Calculated properties

- Al4GeO8 in C2/m: r²SCAN volume per atom 9.9 Å^3/atom
- Hf2NbMoN4 in P3m1, +0.8% biaxial strain in the (0001) plane: LDA density of states N(E) averaged over approximately E_F ± 0.2 eV 0.501 states/eV per atom
- ordered SrZr₀.₅Ti₀.₅O₃ in I4/m, No. 87: GGA-PBEsol lowest ω_opt(Γ) (< 0 if imaginary) -34.80 1/cm
- ordered FeSn₀.₂₅Ge₁.₇₅ in Amm2, No. 38, -2% biaxial strain in the (100) plane: SevenNet-l3i5 (machine-learned potential) ΔE vs. the undeformed cell 6.881 meV/atom, ⟨σ_∥⟩ (tension positive) -3.655 GPa
- Al₂LaO₆Y in R32, No. 155, +2.4% uniaxial strain along [11-20]: PBE0+D3(BJ)-ATM (remark: doubtful: the cells may differ in a second way, such as a distortion that only some of them made, so their differences needn't come from the stated change) calculated band gap 6.63 eV
- ordered In₀.₅Ga₀.₅N in P3m1, No. 156: HSE06@PBE calculated band gap 1.35 eV; vs measured: In0.5Ga0.5N (alloy, wurtzite, P63mc): band gap = 1.75 eV (film, 295 K, optical absorption)
- O₆SnSr₂Ti in Fm3̄m, No. 225: revTPSS (remark: doubtful: it includes the strain energy of another functional's geometry) formation enthalpy -2.76 eV per atom
- MgPbSeTe in R3m, No. 160, at 2 GPa: GGA-PBEsol unit-cell parameter a 4.160 Å, c 20.75 Å, ρ_calc 7.020 g/cc, mean NN distance 2.871 Å, average nearest-neighbor distance at the 6-coordinate Mg site 2.844 Å
- C₃GeSi₂ in P3m1, No. 156: rev-vdW-DF2 density of states N(E) averaged over approximately E_F ± 0.2 eV 0.215 states/eV per atom
- ordered CoGe₀.₄Si₀.₆ in C2/m, No. 12: GGA-PBE density of states N(E) averaged over approximately E_F ± 0.2 eV 0.565 states/eV per atom, spin polarization near E_F -0.34 %, maximum atom-resolved spin moment 0.509 Bohr magnetons
- Ag: LAK volume per atom 19.4 Å^3/atom; vs measured: volume = 17.06 Å³/atom (diffraction)
- LuInGa2O6 in Cm: MACE-MPA-0 (machine-learned potential) lowest ω_opt(Γ) (< 0 if imaginary) 78.00 1/cm
- K3RbSeTe4 in Imm2, -1% biaxial strain in the (001) plane: GGA-PBE strain along the (001) plane normal 0.514 %
- CoPt4Pd3Si8 in Pm, +2.4% uniaxial strain along [100]: r²SCAN first-shell Si bond distance (max.) 2.832 Å, average lateral strain -0.771 %
- orthorhombic S₂Si: PBE+D3(BJ) electron effective mass 0.91 m₀
- CNb₃P₃Ta in R3m, No. 160: LDA (remark: doubtful: it includes the strain energy of another functional's geometry) formation enthalpy -0.65 eV per atom